Calculated properties

Au1 Hf1 Ti1 [P4/nmm] was studied in PBEsol, where its V/N equals 18 Å³ per atom. Within HSE06, Bi1 Co1 S1 [Pmn2$_1$] (under biaxial strain of +1.5% in the (010) plane) is found to have a V/N of 18 Å³ per atom. Within HSE06, Ag1 Au1 Be1 Ge1 S4 [I$\bar{4}$] is found to have a V/N of 20 Å³ per atom. LaCu2Ga3 [P6/mmm] (-0.8% biaxial strain in the (10-10) plane) was studied in AM05, where its V/N equals 17 Å³ per atom. Within HSE06, Pt3Ag [I4/mmm] is found to have a V/N of 16 Å³ per atom. Experimentally, Pt3Ag (Pm-3m) has a volume of 14.83 Å³/atom (diffraction). Within PBEsol, As1 In4 P1 Sb2 [R3m] is found to have a V/N of 31 Å³ per atom. In1 O3 Sb1 [Pna2$_1$] was studied in PBEsol, where its V/N equals 18 Å³ per atom. CuHfN2 [P3m1] was studied in PBEsol, where its V/N equals 11 Å³ per atom. L12 tantalum trialuminide was studied in LAK, where its V/N equals 16 Å³ per atom. Measurements on TaAl3 (I4/mmm) find a volume of 15.75 Å³/atom (293 K, diffraction). Pd5 Zr1 [Cmmm] was studied in EAM (force field), where its V/N equals 16 Å³ per atom. Within HISS, SrAl2PtPb [Fmm2] is found to have a V/N of 23 Å³ per atom. Within PBEsol, Ir1 Ru1 Sr4 [P4/mmm] is found to have a V/N of 30 Å³ per atom. RbLiMg3O4 [Cm] was studied in BEEF-vdW, where its V/N equals 13 Å³ per atom. Within SevenNet-l3i5 (machine-learned potential), Ta2VGe6 [C222] is found to have a V/N of 16 Å³ per atom. Within PBEsol, Ag2 Cd1 Sn1 Te4 [I$\bar{4}$2m] is found to have a V/N of 33 Å³ per atom. Within r2SCAN, Cu2CdSnTe4 [I-42m] is found to have a V/N of 30 Å³ per atom. HZO (HfZrO$_4$) [Cmmm] was studied in PBEsol, where its V/N equals 13 Å³ per atom. Within LDA, 1T-niobium diselenide [P$\bar{3}$m1] (at a pressure of 2 GPa) is found to have a V/N of 20 Å³ per atom. In experiments on NbSe2 (P-6m2) at ambient pressure, the volume is 22.24 Å³/atom (diffraction). Co2 Mo1 [Cmcm] was studied in r2SCAN, where its V/N equals 12 Å³ per atom. Within r2SCAN, Ba2TaSnO6 [P4/mmm] is found to have a V/N of 15 Å³ per atom. Cd2Hg2SSe3 [P3m1] was studied in HISS+SOC, where its V/N equals 28 Å³ per atom. AgAl3As2Se2 [P-4m2] was studied in HSE06, where its V/N equals 24 Å³ per atom. Within BLYP, magnesium orthosilicate (Mg$_2$SiO$_4$) [Cmc2$_1$] (at a pressure of 5 GPa) is found to have a V/N of 9 Å³ per atom. In experiments on Mg2SiO4 (Pnma) at ambient pressure, the volume is 10.34 Å³/atom (296 K, diffraction). Within LDA, TiTaWGa [F-43m] is found to have a V/N of 15 Å³ per atom. As2 Ga5 P2 Sb1 [Imm2] was studied in PET-OMAD-S (machine-learned potential), where its V/N equals 23 Å³ per atom. HfTaNbAl9 [Fmm2] was studied in HSE06, where its V/N equals 16 Å³ per atom. Within PBEsol, K1 Se2 Sm1 [R$\bar{3}$m] is found to have a V/N of 30 Å³ per atom. Cs2SrZnBi2 [P-4m2] was studied in LAK, where its V/N equals 45 Å³ per atom. Au1 Ba2 Cu1 [P6$_3$/mmc] (uniaxially strained by -0.75% along [1$\bar{1}$00]) was studied in r2SCAN, where its V/N equals 38 Å³ per atom. Mo1 Ta5 Ti2 [I4/mmm] was studied in optB88-vdW, where its V/N equals 17 Å³ per atom. KInP2S6 [Imm2] was studied in SevenNet-l3i5 (machine-learned potential), where its V/N equals 28 Å³ per atom. Within MACE-MPA-0 (machine-learned potential), H1 P1 Ti1 [F$\bar{4}$3m] is found to have a V/N of 14 Å³ per atom.